cesium potassium rhodium fluoride (Cs2KRhF6) (Fm-3m), neutral Cs_K, 40-atom simulation cell by HSE => calculated largest energy gap near the Fermi level 4.446 eV, calculated highest occupied to lowest unoccupied eigenvalue gap 4.446 eV
Ag4HgGe2S7 (Cc), Si_Ge (site 1 of 2), 1 in every 4 substituted by DFT-LDA => calculated largest energy gap near the Fermi level 0.515 eV, calculated highest occupied to lowest unoccupied eigenvalue gap 0.515 eV
PtCl2Br2 (P-1), S_Br, 1 in every 14 substituted by HSE06+D3(BJ) => calculated largest energy gap near the Fermi level 1.531 eV, calculated highest occupied to lowest unoccupied eigenvalue gap 1.531 eV, total magnetization of the cell 1 μB, maximum spin magnetic moment on a single atom 0.616 μB
barium scandium oxide (Ba2Sc2O5) (C2/c), N_O (site 2 of 4), 1 in every 20 substituted by r²SCAN (remark: doubtful) => calculated largest energy gap near the Fermi level 2.481 eV
CuC4N2H4Cl2, neutral Vac_Cl in a sheet, 26-atom simulation cell by TASK (remark: doubtful) => calculated largest energy gap near the Fermi level 0.480 eV
ordered Mg0.125Zn0.875O (C2), neutral Vac_O (site 4 of 4), 32-atom simulation cell by DD-PBE0 => calculated largest energy gap near the Fermi level 3.263 eV, calculated highest occupied to lowest unoccupied eigenvalue gap 3.263 eV
B5N4P (I-4) by HSE => calculated largest energy gap near the Fermi level 4.277 eV, calculated highest occupied to lowest unoccupied eigenvalue gap 4.277 eV
ordered PbS0.5Te0.5 (P-1), neutral Te_Pb (next to 2 S and 4 Te), 32-atom simulation cell by r²SCAN => calculated largest energy gap near the Fermi level 0.432 eV, calculated highest occupied to lowest unoccupied eigenvalue gap 0.432 eV
magnesium scandium aluminum oxide (MgScAlO4) (Imma), neutral F_i, 28-atom simulation cell by HSE => calculated largest energy gap near the Fermi level 3.339 eV, calculated highest occupied to lowest unoccupied eigenvalue gap 3.339 eV, total magnetization of the cell 1 μB, maximum spin magnetic moment on a single atom 0.460 μB
Ag2HgI4 (I-4), neutral I vacancy, 35-atom cell by r2SCANh => calculated largest energy gap near the Fermi level 1.017 eV, total magnetization of the cell 1 μB, maximum spin magnetic moment on a single atom 0.227 μB; vs experiment: Ag2HgI4 (I-4): band gap = 2.45 eV (nanostructure, diffuse reflectance)
ordered Mg0.5Cd0.5Se0.5Te0.5 (R3m) by Hartree-Fock => calculated largest energy gap near the Fermi level 7.389 eV, calculated highest occupied to lowest unoccupied eigenvalue gap 7.389 eV
ordered In0.25Ga0.5Al0.25P (P1) by r²SCAN => calculated largest energy gap near the Fermi level 0.805 eV, calculated highest occupied to lowest unoccupied eigenvalue gap 0.805 eV
SnGeSe2 (Cm) by HSE => calculated largest energy gap near the Fermi level 0.399 eV, calculated highest occupied to lowest unoccupied eigenvalue gap 0.399 eV
scheelite-type scandium vanadate (I4_1/a), neutral Va_Sc, 24-atom simulation cell by GGA-PBEsol => calculated largest energy gap near the Fermi level 2.049 eV, calculated highest occupied to lowest unoccupied eigenvalue gap 0.000 eV; vs experiment: undoped ScVO4 (I41/amd): optical gap = 3.49 eV (77 K, lowest band of the luminescence excitation spectrum)
orthorhombic AgC4N3 (No. 46), Be incorporated on the Ag sublattice, substitution level 1/4 by r2SCAN+D3(BJ) => calculated largest energy gap near the Fermi level 2.206 eV, calculated highest occupied to lowest unoccupied eigenvalue gap 0.527 eV
Rb2PdF2Cl2 (Pmm2) by optPBE-vdW => calculated largest energy gap near the Fermi level 1.550 eV, calculated highest occupied to lowest unoccupied eigenvalue gap 1.444 eV
In2Al5As5Sb2 (Cm), Ga_In (site 2 of 2), 1 in every 6 substituted by HSE => calculated largest energy gap near the Fermi level 1.157 eV, calculated highest occupied to lowest unoccupied eigenvalue gap 1.157 eV
ordered PbS0.625Se0.375 (Pmm2) by GW (G0W0 from r2SCAN) => calculated largest energy gap near the Fermi level 0.706 eV, calculated highest occupied to lowest unoccupied eigenvalue gap 0.706 eV
ZnO (I4cm), Ni substituting for Zn, 1 in 16 by r²SCAN => calculated largest energy gap near the Fermi level 0.704 eV, calculated highest occupied to lowest unoccupied eigenvalue gap 0.704 eV; vs experiment: undoped ZnO (P63mc): band gap = 3.44 eV
hexagonal Ge2Bi2Te5 (P-3m1), As_Te (next to 3 Bi and 3 Ge), 1 in every 20 substituted by rev-vdW-DF2 => calculated largest energy gap near the Fermi level 0.563 eV, calculated highest occupied to lowest unoccupied eigenvalue gap 0.000 eV
MgHgZnSe3 (P3m1), In substituting for Hg, 1 in 4 by HSE => calculated largest energy gap near the Fermi level 1.234 eV, calculated highest occupied to lowest unoccupied eigenvalue gap 0.000 eV
SiC (silicon carbide) (P3m1) by HSE03 => calculated largest energy gap near the Fermi level 2.433 eV, calculated highest occupied to lowest unoccupied eigenvalue gap 2.433 eV; vs experiment: SiC (α (hexagonal), P63mc): band gap = 2.9 eV
barium arsenide (BaAs2) (Pc), Pb_As (site 4 of 6), 1 in every 24 substituted by r2SCAN+rVV10 => calculated largest energy gap near the Fermi level 0.279 eV, calculated highest occupied to lowest unoccupied eigenvalue gap 0.279 eV
SnCl2 (stannous chloride) (C2/m), neutral Vac_Sn (5-fold site), 27-atom simulation cell by DFT-LDA => calculated largest energy gap near the Fermi level 1.587 eV, calculated highest occupied to lowest unoccupied eigenvalue gap 1.587 eV; vs experiment: undoped SnCl2 (Pnma): band gap = 3.9 eV
CuAu-type copper indium sulfide by B1WC => calculated largest energy gap near the Fermi level 1.028 eV, calculated highest occupied to lowest unoccupied eigenvalue gap 1.028 eV; vs experiment: CuInS2 (chalcopyrite, I-42d): band gap = 1.5 eV
scandium indium sulfide (Sc3InS6) (R3) by DD-RSH-CAM => calculated largest energy gap near the Fermi level 2.785 eV, calculated highest occupied to lowest unoccupied eigenvalue gap 2.785 eV
MgSb2F8, neutral Vac_Sb in a sheet, 33-atom simulation cell by HSE => calculated largest energy gap near the Fermi level 5.221 eV, calculated highest occupied to lowest unoccupied eigenvalue gap 0.370 eV, total magnetization of the cell 1 μB, maximum spin magnetic moment on a single atom 0.629 μB
rhombohedral lanthanum aluminate (R-3c), W_La, 1 in every 8 substituted by HSE (remark: doubtful) => calculated largest energy gap near the Fermi level 3.218 eV; vs experiment: undoped LaAlO3 (perovskite, R-3c): band gap = 5.6 eV
monoclinic gadolinium niobate, Re_Nb, 25% Re substitution by DD-RSH-CAM (remark: doubtful) => calculated largest energy gap near the Fermi level 3.430 eV; vs experiment: undoped GdNbO4 (monoclinic fergusonite, C2/c): band gap = 4.93 eV (powder, UV-vis diffuse reflectance)
triclinic bismuth niobate, Mo_Bi (6-fold site), 1 in every 4 substituted by GGA-PBEsol (remark: doubtful) => calculated largest energy gap near the Fermi level 1.611 eV; vs experiment: BiNbO4 (P-1): optical gap = 3.36 eV (at an unstated temperature, by diffuse reflectance, on a polycrystal)
silver rhodium tin sulfide (AgRhSnS4) (Imma), neutral S_Rh, 28-atom simulation cell by HSE (remark: doubtful: a missing or small moment may come from starting with too little spin, or none) => calculated largest energy gap near the Fermi level 0.755 eV, calculated highest occupied to lowest unoccupied eigenvalue gap 0.000 eV
cadmium zinc selenide (CdZn6Se7) (R3m), neutral Vac_Zn (site 5 of 6), 42-atom simulation cell by DFT-LDA => calculated largest energy gap near the Fermi level 0.628 eV, calculated highest occupied to lowest unoccupied eigenvalue gap 0.000 eV